Simulation summary

[PET-MAD-S 1.6+D3(BJ) (machine-learned potential)] ZnHg₃Te₄ (P4̄3m) (remark: without LO-TO splitting): highest zone-center phonon = 174 cm-1
[PBEsol] B₄PAsSb₂ (Pmm2), at 6 GPa (remark: without LO-TO splitting): highest zone-center phonon = 728 cm-1
[r2SCAN] Ba₂WO₅ (Pnma), +3% uniaxial strain along [001], other dimensions held (remark: without LO-TO splitting): highest zone-center phonon = 833 cm-1
[r2SCAN] SrHfN₂ (P4/nmm) (remark: without LO-TO splitting): highest zone-center phonon = 744 cm-1
[r2SCAN+D3(BJ)] TiSe₂Cl₂ (P1̄) (remark: without LO-TO splitting): highest zone-center phonon = 358 cm-1
[rVV10] SnPtS₂TeSe (C2/m), +2.4% uniaxial strain along [010] (remark: without LO-TO splitting): highest zone-center phonon = 280 cm-1
[SevenNet-0 (machine-learned potential)] HgZn₄Te₅ (I4̄m2), at 8 GPa (remark: without LO-TO splitting): highest zone-center phonon = 205 cm-1
[PBEsol] Hf₂ZrCuN (P4/mmm) (remark: without LO-TO splitting): highest zone-center phonon = 635 cm-1
[PBEsol] Ta₂NbMo₃ (P4/mmm) (remark: without LO-TO splitting): highest zone-center phonon = 256 cm-1
[r2SCAN] Mg2HgZnS4 (P3m1) (remark: without LO-TO splitting): highest zone-center phonon = 385 cm-1
[r2SCAN] hexagonal MnCoGe, -3% uniaxial strain along [11-20] (remark: without LO-TO splitting): highest zone-center phonon = 299 cm-1
[HSE06] Y₃InO (Pm3̄m) (remark: without LO-TO splitting): highest zone-center phonon = 385 cm-1
[r2SCAN+D3(BJ)] In₂Sb₂S₃Se₃ (R3m), -2% biaxial strain in the (0001) plane (remark: without LO-TO splitting): highest zone-center phonon = 292 cm-1
[HSE06] SrRhGa (P4/nmm), +0.75% biaxial strain in the (001) plane (remark: without LO-TO splitting): highest zone-center phonon = 227 cm-1
[PBEsol] BaGeSb (P6̄m2) (remark: without LO-TO splitting): highest zone-center phonon = 153 cm-1
[HISS] WPtCu (P4/nmm) (remark: without LO-TO splitting): highest zone-center phonon = 238 cm-1
[PBEsol] tungsten monohydride (P6₃/mmc), -4.5% biaxial strain in the (0001) plane (remark: without LO-TO splitting): highest zone-center phonon = 1146 cm-1
[PBEsol] ZrRhSi (Pnma) (remark: without LO-TO splitting): highest zone-center phonon = 387 cm-1
[HISS] HfRuNiSi₂ (I4̄m2) (remark: without LO-TO splitting): highest zone-center phonon = 554 cm-1
[MACE-MPA-0 (machine-learned potential)] La₃GaO (P4/mmm) (remark: doubtful: it relaxed to a cell whose proportions differ from the given one's by over 8%; without LO-TO splitting): highest zone-center phonon = 254 cm-1
[PBEsol] Sc3In2N5 (I4/mmm) (remark: without LO-TO splitting): highest zone-center phonon = 611 cm-1
[r2SCAN] NaAgO₂ (C2/c) (remark: without LO-TO splitting): highest zone-center phonon = 587 cm-1
[MACE-MPA-0 (machine-learned potential)] Ag6Si (C2/m) (remark: without LO-TO splitting): highest zone-center phonon = 242 cm-1
[PBEsol] BaMnGe (P4/nmm), -1% biaxial strain in the (100) plane (remark: doubtful: this method may have relaxed the cell to another structure than the given one; without LO-TO splitting): highest zone-center phonon = 278 cm-1
[PBEsol] Ba₂LuAsO₆ (Fm3̄m) (remark: without LO-TO splitting): highest zone-center phonon = 724 cm-1
[r2SCAN] SbGa₃N₂As₂ (P3m1) (remark: without LO-TO splitting): highest zone-center phonon = 670 cm-1
[r2SCAN] CdHgZn₂Te₄ (Cm), +1% uniaxial strain along [100] (remark: without LO-TO splitting): highest zone-center phonon = 172 cm-1
[PBEsol] Sc₂NbSiO₇ (Cm), on the lattice of Sc2NbVO7 (remark: without LO-TO splitting): highest zone-center phonon = 978 cm-1
[MACE-MPA-0 (machine-learned potential)] Zn2GaNO2 (Cmc21) (remark: without LO-TO splitting): highest zone-center phonon = 656 cm-1
[PET-MAD-S 1.6 (machine-learned potential)] InAl₃P₃As (P3m1) (remark: without LO-TO splitting): highest zone-center phonon = 460 cm-1
[PBEsol] Tl₂PdCl₃Br (Amm2), -1.6% uniaxial strain along [001] (remark: without LO-TO splitting): highest zone-center phonon = 329 cm-1
[HSE06] SiGe (P3m1), at 3 GPa (remark: without LO-TO splitting): highest zone-center phonon = 435 cm-1 [experimental value: Si0.5Ge0.5 (diamond-type random alloy, Fd-3m): highest zone-centre phonon 490 cm⁻¹ (film, 300 K, Raman scattering)]